With DFT-LDA, we obtain for the lithium oxide LiO in #12 (-1.2% uniaxial deformation along [010]) an average volume per atom of 9 Å^3/atom. Measurements on unstrained LiO (P63/mmc) find a volume of 8.47 Å³/atom (diffraction).

With PET-OMAD-S (machine-learned potential), we obtain for ordered In0.25Al0.75As0.5Sb0.5 in #6 an average volume per atom of 27 Å^3/atom.

With HSE, we obtain for Ni2AuPb intermetallic in #123 an average volume per atom of 15 Å^3/atom.

With OFR2, we obtain for ordered Sr0.5Ca0.5La2InN in #139 (+3.6% uniaxial deformation along [110]) an average volume per atom of 27 Å^3/atom.

With GGA-PBEsol, we obtain for the ytterbium nickel silicide YbNi2Si2 in #139 an average volume per atom of 15 Å^3/atom.

With r²SCAN, we obtain for ZrRh2Li intermetallic in #123 an average volume per atom of 15 Å^3/atom.

Calculations on YLu3O8 in Cm with r²SCAN+D3(BJ) yield an average volume per atom of 12 Å^3/atom.

With GGA-PBEsol, we obtain for MgZn2CdTe4 in Pm an average volume per atom of 31 Å^3/atom.

With GGA-PBEsol, we obtain for LaMnSbO6 in #149 (-3% (10-10) biaxial strain) an average volume per atom of 13 Å^3/atom.

Calculations on MgTiIrGa intermetallic in #216 with DFT-LDA yield an average volume per atom of 14 Å^3/atom.

With GGA-PBEsol, we obtain for Ba2Mg2O2SeTe in #156 an average volume per atom of 25 Å^3/atom.

Calculations on CaIn3 intermetallic in #221 with HSE yield an average volume per atom of 26 Å^3/atom.

With r²SCAN, we obtain for Ca3Hf2ZrSb6 in Cm an average volume per atom of 29 Å^3/atom.

With PET-OMAD-S (machine-learned potential), we obtain for Cd2ZnS2Se in #44 an average volume per atom of 24 Å^3/atom.

Calculations on Ba4BiTeSBr in I-4m2 with r²SCAN+SOC yield an average volume per atom of 41 Å^3/atom.

With r²SCAN, we obtain for the beryllium silver titanium sulfide BeAg2TiS4 in #121 an average volume per atom of 20 Å^3/atom.